Calculated properties

Compound, Space group, System, Theory, Calculated smallest direct gap [eV], experiment
Sn3GeO8, C2/m, -, r²SCAN+rVV10, 1.815, -
CS2, Cmce, at 3 GPa, B3PW91, 3.678, -
alpha-PbO, -, uniaxially strained by -0.8% along [100], hybrid DFT (HSE06), 3.273, "unstrained PbO (P4/nmm): smallest direct gap = 2.84 eV (300 K, optical absorption)"
SrCuH3, Cmc21, pressurized to 5 GPa, HISS, 2.595, -